Within SevenNet-l3i5 (machine-learned potential), YCo2SiAs [I4mm] is found to have a formation energy per atom of -0.83 eV per atom. Within GGA-PBEsol, AgGeSb [#186] is found to have a formation energy per atom of 0.21 eV per atom. Within HSE06, ZrRhPdAu [#47] is found to have a calculated band gap of 0.00 eV. Within HSE06, SnPb3STe2Se [#6] is found to have a calculated band gap of 0.44 eV. Measurements on TlBiS2 (R-3m) find a band gap of 0.4 eV. Within WC, TlBiS2 [R-3m] is found to have a calculated band gap of 0.38 eV. Within GGA-PBEsol, Ba3B2Sn3O12 [P-62m] is found to have a bulk modulus B0 of 136 GPa. Within GGA-PBEsol, Ba4SeTe3 [Pmmm] is found to have a volume per atom of 40.2 A^3/atom. Cd5Se2Te3 [R3m] was studied in HSE12s+SOC, where its calculated direct gap Eg,dir equals 0.808 eV. Within r²SCAN, LaScTa2O8 [#5] (remark: without LO-TO splitting) is found to have a highest Γ-point phonon frequency of 805 cm-1. Within optB88-vdW, Ca2LaTaO6 [#148] (pressurized to 20 GPa) is found to have a calculated direct gap Eg,dir of 3.870 eV. ordered AgIn0.5Ga0.5 [#123] (in the Mg2InGa lattice) was studied in GGA-PBEsol (remark: doubtful), where its mean Fermi velocity ⟨vF⟩ equals 10.07 10⁵ m/s. Within GGA-PBEsol, SrZnInAl2 [Imm2] (on the lattice of SrZnInGa2) is found to have a DOS within ~0.2 eV of EF of 0.286 states/eV per atom, an intraband plasma frequency ωp (isotropic average) of 4.830 eV and a mean ρ0 × λ over crystal directions of 18.41 10⁻¹⁶ Ω m². Experimentally, unstrained HfO2 (P21/c) has a highest zone-centre phonon of 773 cm⁻¹ (Raman scattering). HfO2 [Pca21] (+2% biaxial strain in the (100) plane) was studied in r²SCAN (remark: without LO-TO splitting), where its highest Γ-point phonon frequency equals 715 cm-1. Within HSE06+D3, orthorhombic HCl (pressurized to 1 GPa) is found to have a calculated direct gap Eg,dir of 7.379 eV. Pb5C4Ge [I-4] was studied in GGA-PBEsol (remark: without LO-TO splitting), where its highest Γ-point phonon frequency equals 514 cm-1. Within MACE-MPA-0 (machine-learned potential), Mg2Hg5S7 [#160] is found to have a volume per atom of 26.0 A^3/atom. Within WC, Mn2FeIn [#123] is found to have a magnetic moment per atom of 1.85 μB per atom. Bi2Se3 [P-3m1] was studied in r²SCAN+D3(BJ), where its lowest zone-center optical phonon frequency (negative if imaginary) equals 40.75 cm-1. Mn [#166] (+1% (0001) biaxial strain) was studied in HSE06 (remark: without LO-TO splitting), where its highest Γ-point phonon frequency equals 275 cm-1. Na2SrSnS4 [#121] was studied in PBEsol+D3, where its lowest zone-center optical phonon frequency (negative if imaginary) equals 75.85 cm-1. NaLiSnF6 [P312] (on the lattice of NaLiTiF6) was studied in GGA-PBEsol, where its static dielectric constant equals 6.5. Within r²SCAN, CaCdZn2Te4 [#160] is found to have a theoretical density of 4.891 g/cm³, an avg. NN distance rNN of 2.725 Å, a unit-cell edge length a of 4.508 Å, a c lattice constant of 45.94 Å and a ⟨dNN⟩ (Ca site, 4-fold coordination) of 3.001 Å. Within HSE06, InGa2AlSb4 [#111] (-1% (001) biaxial strain) is found to have a lowest zone-center optical phonon frequency (negative if imaginary) of 49.30 cm-1. TaIrSi [#216] (-1.5% (001) biaxial strain) was studied in evGW0@r²SCAN, where its calculated direct gap Eg,dir equals 1.976 eV. Within HSE12s, L12 TiAl3 [Pm-3m] (+0.5% uniaxial strain along [110]) is found to have a volume per atom of 15.5 A^3/atom. Within PBEsol+D3(BJ), CuCl3 [#12] (-3.6% [001] uniaxial strain, lateral dimensions fixed) is found to have a largest single-site spin moment (m_max) of 0.002 μ_B. Within N12-SX, LiSrP [#194] is found to have a calculated direct gap Eg,dir of 2.109 eV. Within r²SCAN, Al3PSb2 [#119] (-4.5% (001) biaxial strain, out-of-plane dimension fixed) is found to have an avg. NN distance rNN of 2.466 Å, a minimum distance from Al to its nearest neighbors of 2.369 Å and a longest center-to-vertex distance in the Al coordination polyhedron of 2.567 Å. Within HSE06, KNa2SbO4 [#121] is found to have a calculated band gap of 4.49 eV. CsZn2BO3Cl2 [#155] (-0.5% (0001) biaxial strain) was studied in HSE06, where its lowest zone-center optical phonon frequency (negative if imaginary) equals 36.21 cm-1. Within MACE-MPA-0+D3(BJ) (machine-learned potential), In2Ga2AlAs4P [Cm] is found to have a volume per atom of 24.5 A^3/atom. Within r²SCAN, ordered In0.5Ga1.5Sb [#164] is found to have a formation energy per atom of 0.12 eV per atom.